First-principles data

RuO2 (C2/m)
functional: HISS
volume: 11.0 Å3/atom
lab value: RuO2 (P42/mnm): volume 10.46 Å³/atom (diffraction)

Co₂Pd₅Ni₅ (C2/m)
functional: r2SCAN
volume: 12.6 Å3/atom

Rb2KNbO4 (I-42m)
functional: vdW-DF2
volume: 24.6 Å3/atom

Ti₅Mo₄Al (P4/mmm)
functional: r2SCAN
volume: 15.9 Å3/atom